DFT results

Q: What does SCAN give for Bi3O4Cl (C2/c)?
A: The formation energy per atom is -1.20 eV atom⁻¹.

Q: What does rVV10 give for CePt2 (Fd-3m)?
A: The spin magnetic moment of Ce is 0.00 Bohr magnetons.

Task: estimate the r2SCANh result for Heusler Ru2MnGa.
Answer: spin magnetic moment of Mn 3.39 Bohr magnetons

Task: estimate the SCAN result for Ba4Ge3S9Cl2 (P6_3).
Answer: unit-cell edge length a 9.868 Å and lattice parameter c 12.131 Å
As measured, it has a = 9.82, c = 12.054 Å (hexagonal).

Task: estimate the B3LYP, Reuss's bound, as under hydrostatic pressure result for AlB2-type CrB2.
Answer: bulk modulus K 217 GPa
Measurements on it find a bulk modulus of 240.2 GPa (single crystal, 300 K, rectangular parallelepiped resonance).

Task: estimate the r2SCAN-L result for CdP4 (P2_1/c).
Answer: unit-cell edge length a 5.296 Å, unit-cell parameter b 5.176 Å, lattice parameter c 7.671 Å and lattice angle β 99.25 °
As measured, CdP4 (P21/c) has a = 5.27, b = 5.19, c = 7.66 Å (X-ray diffraction, on the paper's own axes).

Q: What does optB88-vdW give for Ba3Ho2P4S16 (Pbcn)?
A: The formation energy per atom is -1.27 eV atom⁻¹.

Q: What does hybrid DFT (HSE06) give for Tl4PbTe3 (I4/mcm)?
A: The unit-cell edge length a is 8.928 Å and the lattice parameter c is 13.348 Å.
In experiments on it, a = 8.84, c = 13.06 Å (tetragonal).